DFT-r2SCAN run on KNaRu2O6 [C2/c] (remark: not the ground state) finished: maximum local spin moment = 0.482 μB
DFT-PBEsol run on Sr3NiPbO6 [R-3c, no. 167] finished: maximum local spin moment = 1.495 μB
DFT-r2SCAN run on BaYb2NiO5(100) surface [Immm, no. 71], film thickness 5.5 Å (remark: doubtful: the cell isn't fully relaxed) finished: maximum local spin moment = 1.610 μB
r²SCAN-L run on FrTl2F7 [Cmmm, no. 65], neutral H_{i} defect, 30-atom host supercell (remark: doubtful: differences from other cells or methods may come from unequal k-meshes, smearings or other settings) finished: maximum local spin moment = 0.363 μB
N12 run on InMn2GaO6 [R3] finished: maximum local spin moment = 4.167 μB
DFT (LDA) run on Al6PAs5 [P-4m2], neutral As vacancy (site 1 of 3), 48-atom cell finished: maximum local spin moment = 0.042 μB
DFT-r2SCAN run on ScBi2S4Br [C2/m, no. 12], neutral S_{Br} defect, 48-atom host supercell (remark: doubtful: two programs disagree under PBEsol) finished: maximum local spin moment = 0.838 μB
DFT-r2SCAN run on Zn2Cr3AlSe8 [R-3m] finished: maximum local spin moment = 3.032 μB
DFT-HSE06 run on SrMnZrN3, (110)-oriented film, ≈9-Å-thick layer with the outermost Sr substituted by Ba, indices in the ordered crystal's lattice basis finished: maximum local spin moment = 2.482 μB
r²SCAN+D4 run on CuSeO4 (copper(II) selenate) [P-1, no. 2] finished: maximum local spin moment = 0.707 μB; vs experimental value: CuSeO4 (Pnma): ordered moment = 0.9 μB (for Cu, 7.2 K)
DFT-r2SCAN run on BaFe2B2O7 [R32, no. 155] (remark: not the ground state) finished: maximum local spin moment = 4.082 μB
r²SCAN+rVV10 run on NiWO4 [P2/c] (remark: not the ground state) finished: maximum local spin moment = 1.689 μB; vs experimental value: ordered moment = 2.25 μB (for Ni, by neutron diffraction, on a single crystal)